DFT results

Mg2Zn3Ga8 (space group No. 12)
functional: r2SCAN meta-GGA
resistivity–mean free path product along the worst axis: 24.6 ×10⁻¹⁶ Ω m²

ordered W0.5Mo0.5Se2 (space group No. 35)
functional: HSE06 hybrid DFT
computed band gap: 1.50 eV
experiment: W0.5Mo0.5Se2 (monolayer, P63/mmc): optical gap 1.57 eV (monolayer, 300 K, photoluminescence)